| Crystal | Space group | System | Method | Remark | Result | measured |
|---|---|---|---|---|---|---|
| As2O3 | P31c, trigonal | pressure: 5 GPa | HISS | - | calculated lowest direct bandgap 4.302 eV | As2O3 (monoclinic, P21/c) at ambient pressure: band gap = 4.0 eV |
| GePtO4 | I41md | - | HSEsol | - | calculated lowest direct bandgap 2.962 eV | - |
| pyrite-type ZnO2 | - | - | DD-r2SCANH | - | calculated lowest direct bandgap 5.932 eV | - |
| HgP2 | P6_3/mmc, hexagonal | - | HISS+SOC | doubtful: it relaxed to a cell whose proportions differ from the given one's by over 8% | calculated lowest direct bandgap 0.761 eV | - |
| ordered Si0.5Sn0.5 | R-3m, rhombohedral | - | HSE06 | - | calculated lowest direct bandgap 0.936 eV | - |
| ScRbO2 | P6_3/mmc, hexagonal | +2% uniaxial strain parallel to [1-100] | CAM-B3LYP | - | calculated lowest direct bandgap 8.700 eV; E_strained − E_unstrained 3.661 meV per atom; axial stress under uniaxial loading (tensile positive) 3.946 GPa | - |
| ScNaS2 | R-3m, rhombohedral | - | GW (G0W0 from r2SCAN) | - | calculated lowest direct bandgap 4.454 eV | - |
| anatase-type SnO2 | I41/amd | - | PBEsol | - | calculated lowest direct bandgap 1.908 eV | SnO2 (rutile, P42/mnm): band gap = 3.8 eV (powder, UV-vis-NIR diffuse reflectance) |
| Bi2Sr2O7 | Imma, orthorhombic | - | r²SCAN | - | calculated lowest direct bandgap 1.037 eV | - |
| AlYN2 | P3m1, trigonal | -0.5% (10-10) biaxial strain | HSE06 | - | calculated lowest direct bandgap 3.602 eV | - |
| HgCu2GeSe2Te2 | Fmm2, orthorhombic | (010) in-plane biaxial strain of +1.6%, no out-of-plane cell relaxation | HSE06 | doubtful | calculated lowest direct bandgap 0.350 eV | - |
| In4CaSrO8 | F-43m, cubic | - | r2SCAN+D3(BJ)-ATM | - | calculated lowest direct bandgap 2.545 eV | - |
| open-framework Si (Si24) | Cmcm | +0.5% biaxial strain in the (010) plane | HSE06 | - | calculated lowest direct bandgap 1.091 eV; E_strained − E_unstrained 0.614 meV per atom; direction-averaged in-plane stress σip (positive for tension) 0.905 GPa | unstrained Si (Cmcm): smallest direct gap = 1.39 eV (powder, optical absorption edge) |
| MgCd2BeS4 | Pm | - | LDA | - | calculated lowest direct bandgap 1.704 eV | - |
| ThCs2Br5I | I4mm, tetragonal | -1.6% uniaxial strain parallel to [100] | r2SCAN+rVV10 | - | calculated lowest direct bandgap 4.128 eV | - |
| InAl4PAs4 | R3m | - | HSE06 | - | calculated lowest direct bandgap 1.895 eV | - |
| OsTiTe | F-43m, cubic | - | QSGW | - | calculated lowest direct bandgap 1.096 eV | - |
| Zn2Mg2SeTe3 | P-4m2, tetragonal | under +1.5% shear between [100] and [001] | HSE06 | - | calculated lowest direct bandgap 2.508 eV; E_strained − E_unstrained 0.462 meV per atom; τ 0.334 GPa | - |
| Mg2SiO4 | I-42d | - | PBEsol | - | calculated lowest direct bandgap 4.699 eV | Mg2SiO4 (forsterite, Pnma): band gap = 8.4 eV (single crystal) |
| HfN2O6F2 | P-3m1, trigonal | - | RS-DDH | - | calculated lowest direct bandgap 6.592 eV | - |
| InSbO4 | F-43m | - | vdW-DF2 | - | calculated lowest direct bandgap 0.359 eV | - |
| tetragonal TiPbO3 | - | under uniaxial strain of -3.6% in the [100] direction, other dimensions fixed | HSE06 | - | calculated lowest direct bandgap 3.630 eV | - |
| Ga2AlP2Bi | Imm2, orthorhombic | fixed Ga2AlP2Sb cell | HSE06 | - | calculated lowest direct bandgap 0.927 eV | - |
| Al3InAs2Sb2 | R3m, rhombohedral | - | HSE06 | - | calculated lowest direct bandgap 1.090 eV | - |